delafossite CuInO2 (R-3m), Li substituting for In, 1 in 7 by r2SCAN meta-GGA -> energy of substitution 1.33 eV
rhombohedral bismuth telluride, As dopant on a Te site (3-fold site), 1/21 substitution by optB88-vdW -> energy of substitution 1.06 eV
(100)-oriented NbIr8 surface (I4/mmm), film 8.2 angstroms in thickness by HSE06 hybrid DFT (remark: doubtful: it includes the strain energy of another functional's geometry) -> surface energy σ 3.34 J/m^2
(100)-oriented SrMn2C2 surface (I4/mmm), film 5.3 angstroms in thickness by optB88-vdW -> workfunction 3.30 eV
ScCo2Ga3 (Cmcm) by SCAN+rVV10 (remark: doubtful: the cell isn't fully relaxed) -> volume 14.2 Å3/atom
(110)-oriented TiTaMo2 surface (Cmcm), film 10.3 angstroms in thickness by HSE03 -> workfunction 4.06 eV
ScAlO3 perovskite (Pnma) by HISS -> calculated largest spacing between adjacent energy levels near the Fermi level 7.580 eV, calculated energy gap between occupied and unoccupied states 7.580 eV
(100)-oriented MgLaZnIn2 surface (I-4m2), film 6.7 angstroms in thickness by DFT (PBEsol) -> surface energy σ 1.04 J/m^2
Hf3Zn2Pb (P4/mmm) by MACE-MPA-0 (machine-learned potential) (remark: doubtful: it relaxed to a cell whose proportions differ from the given one's by over 8%) -> second-order elastic constant C44 38.24 GPa, ν (Hill average) 0.371, vL (polycrystal) 3.382 km/s, transverse acoustic velocity vT in polycrystalline form 1.533 km/s, Debye temperature from elastic wave velocities 189.9 K
Y2Sb (P4/nmm) by OFR2 -> calculated band gap 0.00 eV
KIrS2 (P-3m1), (11-20) surface, 11.0 Å film by HSE12+SOC -> calculated band gap 1.71 eV
RbLaS2 (R-3m) by DFT-LDA -> calculated band gap 2.46 eV; vs measured: RbLaS2 (R-3m): optical gap 3.84 eV (at room temperature, from photoluminescence excitation spectra, on an Eu-doped single crystal)
TiNbSi4 (C2/m) by mBEEF (remark: doubtful: it includes the strain energy of another functional's geometry) -> formation energy from the elements -0.38 eV/atom
Rb3KAu2Sb2 (Pm) by B3LYP -> calculated largest spacing between adjacent energy levels near the Fermi level 2.061 eV, calculated energy gap between occupied and unoccupied states 2.061 eV
Si4C (Imm2), Bi dopant on a Si site (site 2 of 5), 1/40 substitution by DFT (PBEsol) (remark: doubtful: it relaxed to a cell whose proportions differ from the given one's by over 8%) -> density of states within about 0.4 eV of the Fermi energy 0.127 states/eV per atom
CaPdBi, (100) film, about 11 Å thick (on the ordered crystal's own axes), with In for the outermost Bi by HSE12 -> density of states within about 0.2 eV of the Fermi energy 0.311 states/eV per atom
LaYInGa (F-43m) by r2SCAN meta-GGA -> density of states within about 0.2 eV of the Fermi energy 0.468 states/eV per atom, Fermi-surface average of vF 4.994 10⁵ m/s
Sn (Cmcm) by PET-OMat-S (machine-learned potential) -> Debye temperature from elastic wave velocities 173.6 K; vs measured: Sn (β, white, I41/amd): Debye temperature 196 K (0 K)
Ru2IrCo2 (R3m), Au dopant on a Co site (next to 6 Co and 6 Ru), 12.5% Au doping by DFT (PBEsol) -> density of states within about 0.4 eV of the Fermi energy 1.282 states/eV per atom, spin polarization around the Fermi energy -8.05 %, net μ_spin per cell 8.587 μB, largest local spin magnetic moment μ_spin 1.288 μB
NbMoN2 (P-6m2), neutral vacant N site, 36-atom supercell by HSE06 hybrid DFT -> density of states within about 0.4 eV of the Fermi energy 0.259 states/eV per atom
Ca2PtRhSi2 (P21/m) by DFT-LDA (remark: doubtful: it includes the strain energy of another functional's geometry) -> formation energy from the elements -0.89 eV/atom
(110)-oriented MgIrZn surface (I4mm), film 17.8 angstroms in thickness by DFT (PBEsol) -> density of states within about 0.2 eV of the Fermi energy 0.399 states/eV per atom
rocksalt hafnium carbide (Fm-3m), Ga dopant on a Hf site, 1/16 substitution by r2SCAN+D3(BJ) -> energy of substitution 6.01 eV
Zr4NS (I41md) by HSE06 hybrid DFT -> calculated band gap 0.00 eV